Computed values

According to SevenNet-l3i5 (machine-learned potential), CaPbNb2O6 (P4mm, No. 99) (remark: without LO-TO splitting) has a highest Γ-point phonon frequency of 636 cm-1.

According to DFT-LDA, CuSbTe2 (Pmn2_1, No. 31) has a D(E) averaged from about 0.2 eV below to about 0.2 eV above EF of 0.550 states/eV per atom.

At the DFT-LDA level, Rb3BiCl6 (Fm-3m, No. 225) shows a volume per atom of 35.4 Å3/atom.

At the PET-MAD-S 1.6 (machine-learned potential) level, Pb2Sn2S3Se (R3m) shows a volume per atom of 26.4 Å3/atom.

At the MS2 level, Al5C3N (P6_3/mmc, No. 194) (+2% uniaxial strain along [0001]) shows an electron effective mass m* of 0.35 m_e.

According to rigid-ion Morse (force field), GeTiO4 (P-421m) (+1.6% biaxial strain in the (001) plane) has a volume per atom of 10.1 Å3/atom.

At the DFT (PBE) level, TiPtTe4 (P2/m, No. 10) (at 4 GPa) shows a D(E) averaged from about 0.2 eV below to about 0.2 eV above EF of 0.581 states/eV per atom and a maximum site-projected spin moment of 0.000 μ_B.

At the PBE+D3(BJ) level, Ag3Ga3Se5Te (Cm) shows a crystallographic density Dx of 5.973 g/cm^3, a mean nearest-neighbour distance of 2.465 Å, a lattice parameter along the a axis of 15.09 Å, a lattice parameter b of 4.061 Å, a unit-cell parameter c of 10.11 Å and an interaxial angle β in the conventional cell of 108.8 degrees.

Experiment gives In3AlP4 (alloy, P63mc) a band gap of 2.05 eV (nanostructure, 300 K, cathodoluminescence). According to r2SCAN+D3(BJ), In3AlP4 (Cm) has a calculated band gap of 1.64 eV.

At the MACE-MPA-0 (machine-learned potential) level, Cd8S4Se3Te (P3m1, No. 156) (remark: without LO-TO splitting) shows a highest Γ-point phonon frequency of 264 cm-1.

According to PBE+D3(BJ), an ultrathin sheet of Al2SeS has an ionisation energy of 5.94 eV.

According to PET-OMat-S (machine-learned potential), CuMnSb (I-4m2) (-1.5% uniaxial strain along [100]) has a volume per atom of 18.9 Å3/atom.